formula, space group, system, method, remark, result, observed
AuAlCl4, C2/m, pressurized to 1 GPa, GLLB-SC, -, computed bandgap 2.93 eV, -
Pd2As, Cmc21, -1.5% (001) biaxial strain, SevenNet-0 (machine-learned potential), -, "ΔE vs. the undeformed cell 2.193 meV atom⁻¹; average in-plane normal stress (+ tensile, − compressive) -0.700 GPa", -
SbTe4, P4/mcc, -1.5% (001) biaxial strain, PBE, -, strain component in the direction normal to (001) 0.985 %, -
Ta2Nb4S15, Cm, -, r2SCAN, doubtful, hole eff. mass (directional harmonic avg.) 1.750 m_0, -
Y2Cr2O3S3, P-4m2, with the lattice vectors of Y2Ti2O3S3, PBEsol, doubtful, net spin moment 0.58 Bohr magnetons per atom, -
NiZnO4, Amm2, -, LDA, -, volume 8.9 Å³/atom, -
B2 CoFe, -, -1% [110] uniaxial strain, RPBE, -, "near-Fermi-level density of states (DOS, window half-width ≈ 0.2 eV) 0.602 states/eV per atom; average electron speed at the Fermi level 3.893 10⁵ m/s; spin polarization ratio near the Fermi energy -50.30 %; maximum site-projected spin moment 2.883 μB; ΔE vs. the undeformed cell 0.622 meV atom⁻¹; uniaxial tensile stress (negative in compression) -2.107 GPa", "unstrained CoFe (Pm-3m): ordered moment 2.8 μB (for Fe, ordered alloy, approximate, neutron diffraction and magnetization)"
GaAlN2, Pmmn, -, MACE-MPA-0 (machine-learned potential), -, volume 9.1 Å³/atom, -
VSiC2, P63mc, -, PET-OMat-S (machine-learned potential), -, formation energy per atom 0.07 eV per atom, -
Ru2CO, P-6m2, -, PBE, -, computed bandgap 0.00 eV, -
YSc4GaN6, P4mm, pressurized to 3 GPa, PBEsol, -, volume 11.4 Å³/atom, -
Ga4InN5, R-3m, +0.5% (0001) biaxial strain, PBEsol, -, me* 0.22 m_0, -
Cs2TiF6, P-3m1, "+1.5% biaxial strain in the (0001) plane, other dimensions held", PBEsol, -, mean nearest-neighbour (NN) spacing 2.164 Å; minimum first-shell distance around Cs 3.160 Å; longest Cs–X distance (X = first-shell neighbor) 3.257 Å, -
δ-molybdenum mononitride, P63mc, +1% [0001] uniaxial strain, PW91, -, computed bandgap 0.00 eV, "unstrained MoN (hexagonal, ordered, P63mc): band gap 0 eV (a metal, no gap)"
Hf3ZrO8, P-4m2, +0.8% (110) biaxial strain, LDA, -, volume 10.7 Å³/atom, -
epsilon-Ag3Sn, Pmmn, +0.75% biaxial strain in the (001) plane, PBE+D3, -, computed bandgap 0.00 eV, "unstrained Ag3Sn (Pmmn): band gap 0 eV (a metal, no gap)"
InAl2P2As, P3m1, -, r2SCAN+D3(BJ)-ATM, without LO-TO splitting, top zone-centre optical mode 441 cm^-1, -
Ga3AlAs4, Amm2, -, LDA, -, lowest zone-center optical phonon frequency (negative if imaginary) 54.79 cm^-1, -
manganese phosphorus triselenide, R-3, pressurized to 4 GPa, rSCAN, -, net spin moment 0.00 Bohr magnetons per atom, -
ZrTaCN, R3m, +4.5% (0001) biaxial strain, PET-OMat-S (machine-learned potential), -, volume 12.4 Å³/atom, -
TaV4WC6, P-6, -0.8% (0001) biaxial strain, PBEsol, -, volume 9.6 Å³/atom, -
SbVAs2Cl2, P3m1, with the lattice vectors of SbNbAs2Cl2, PBE+D3(BJ), -, mean nearest-neighbour (NN) spacing 2.661 Å; average of the 6 shortest interatomic distances from the V site 2.524 Å, -
KYAg8, C2/m, -3% biaxial strain in the (001) plane, PBE, -, volume 22.8 Å³/atom, -
Na2YAuBr6, Fm-3m, -, revPBE, -, computed bandgap 1.88 eV, -
ZrTiN2, P4/mmm, at 3 GPa, PBEsol, -, lowest zone-center optical phonon frequency (negative if imaginary) 228.4 cm^-1, -
TiReS2Te2, P-6m2, pressurized to 1 GPa, r2SCAN+rVV10, -, "near-Fermi-level density of states (DOS, window half-width ≈ 0.2 eV) 0.570 states/eV per atom", -
diamond-cubic germanium, Fd-3m, -, MACE-MPA-0 (machine-learned potential), -, HV (empirical estimate) 6.402 GPa; longitudinal sound velocity vl (polycrystalline) 5.019 km/s; transverse sound velocity vt of the polycrystalline aggregate 2.867 km/s; Debye temperature ΘD from the average sound velocity 331.7 K, "microindentation hardness 7.644 GPa, longitudinal speed of sound 5.41 km/s, transverse speed of sound 3.1 km/s (293 K), Debye temperature 362 K"
Hf2S2SeTe, Cm, -, r2SCAN+D3(BJ), -, a-axis lattice constant 26.03 Å; lattice constant b 3.716 Å; unit-cell parameter c 6.449 Å; D_calc 6.867 g/cm^3; mean nearest-neighbour (NN) spacing 2.612 Å; conventional unit cell angle β 103.2 deg, -
MgCdZnO3, P3m1, -, PBE, -, lowest zone-center optical phonon frequency (negative if imaginary) 96.17 cm^-1, -
CdGeAs4O2, P-6m2, -, PBEsol, -, D_calc 6.245 g/cm^3; mean nearest-neighbour (NN) spacing 2.498 Å; a-axis lattice constant 3.013 Å; unit-cell parameter c 17.48 Å; average of the 3 shortest interatomic distances from the O site 2.056 Å, -
sulvanite Cu3NbS4, P-43m, +1% uniaxial strain along [001], MACE-MPA-0 (machine-learned potential), -, volume 21.5 Å³/atom, "unstrained Cu3NbS4 (P-43m): volume 20.80 Å³/atom (294 K, diffraction)"
MgZnO2, P3m1, -3% uniaxial strain along [0001], rigid-ion Morse (force field), -, volume 11.7 Å³/atom, -